We ran HSE06+BSE on strontium orthogermanate (P2$_1$/m) (pressure: 6 GPa) and found that its n$_{BSE}$(589 nm) is 1.904. When Ga2SbB2P5 (Cm) is calculated with GGA-PBEsol (remark: without LO-TO splitting), the top zone-centre optical mode is 742 cm-1. When Cs$_3$AgBr$_2$ (I4/mmm) is calculated with HSE, the calculated direct gap E$_g$,dir is 2.039 eV. When NbMoGe$_2$ (Imm2) is calculated with AM05, the V/N is 16.6 Å³/atom. When MoAl$_2$Cu (Pmmm) (in the MoPt$_2$Cu lattice) is calculated with HSE, the calculated E$_{gap}$ is 0.00 eV. When CsBaAs (P4/nmm) is calculated with LDA, the lowest optical phonon frequency at Γ (imaginary shown as negative) is 26.41 cm-1. When CaYAgSSe$_2$ (Cmcm) is calculated with PET-MAD-S 1.6+D3(BJ) (machine-learned potential), the heat of formation is -1.77 eV/atom. When NaScIn$_2$Cl$_6$ (R3) is calculated with HSE (remark: doubtful), the effective mass of electrons is 1.53 mₑ. We ran vdW-DF2 on PtAg$_3$ (Pm$\bar{3}$m) (uniaxial [001] strain of +2%) and found that its D(E) averaged from about 0.2 eV below to about 0.2 eV above E$_F$ is 0.286 states/eV per atom, its average electron speed at the Fermi level is 9.822 10⁵ m/s, its elastic strain energy is 1.322 meV/atom and its uniaxial stress σ (positive in tension) is 0.988 GPa. When Zr4Hf4SiGe3 (I4mm) is calculated with HSE, the D(E) averaged from about 0.4 eV below to about 0.4 eV above E$_F$ is 0.549 states/eV per atom. When TiVSi (P4/nmm) (-2% uniaxial strain along [100]) is calculated with r²SCAN, the lowest optical phonon frequency at Γ (imaginary shown as negative) is 166.3 cm-1. When RbMgTeI (P3m1) is calculated with HSE, the calculated E$_{gap}$ is 3.27 eV. We ran AM05 on Cd$_2$Pb$_2$P$_3$Sb (C2) and found that its D(E) averaged from about 0.2 eV below to about 0.2 eV above E$_F$ is 0.046 states/eV per atom. When TiTaGe$_2$ (Pmmm) is calculated with PET-OMat-S (machine-learned potential), the bulk elastic modulus is 137 GPa. When Hf$_2$Zr$_2$P (P$\bar{3}$m1) is calculated with HSEsol, the D(E) averaged from about 0.2 eV below to about 0.2 eV above E$_F$ is 0.661 states/eV per atom. We ran mTASK on ScAlB$_2$N$_4$ (Pm) and found that its calculated E$_{gap}$ is 3.43 eV. We ran HSE12 on Ta$_2$NbIn (P4/mmm) and found that its calculated E$_{gap}$ is 0.00 eV. We ran TM on HfNb$_2$Au$_9$ (P$\bar{3}$m1) (remark: doubtful: a missing or small moment may come from starting with too little spin, or none) and found that its D(E) averaged from about 0.4 eV below to about 0.4 eV above E$_F$ is 1.395 states/eV per atom. When cadmium tetraphosphide (P2$_1$/c) is calculated with r²SCAN, the V/N is 20.7 Å³/atom. As measured, it has a volume of 20.67 Å³/atom (diffraction). We ran mBEEF on Ca$_4$N$_2$ClI (R$\bar{3}$m) and found that its V/N is 21.5 Å³/atom. We ran MACE-MPA-0 (machine-learned potential) on SrNiGe (P4/nmm) and found that its bulk elastic modulus is 40 GPa. We ran r²SCAN on CaCu$_2$As$_2$ (P$\bar{3}$m1) and found that its V/N is 19.1 Å³/atom. When SrMg$_2$TeO$_6$ (R$\bar{3}$) is calculated with MACE-MPA-0+D3(BJ) (machine-learned potential), the bulk elastic modulus is 132 GPa. When Zr$_3$Cu$_4$Ga$_2$ (P$\bar{6}$2m) is calculated with GGA-PBEsol, the lowest optical phonon frequency at Γ (imaginary shown as negative) is 96.79 cm-1, the ρ$_{ph}$(300 K) in the ab plane is 74.11 μΩ-cm, the c-axis ρ$_e$-ph at 300 K is 37.94 μΩ-cm, the λ$_{ep}$ is 0.396 and the average distance an electron travels between collisions at 300 K is 4.611 nm.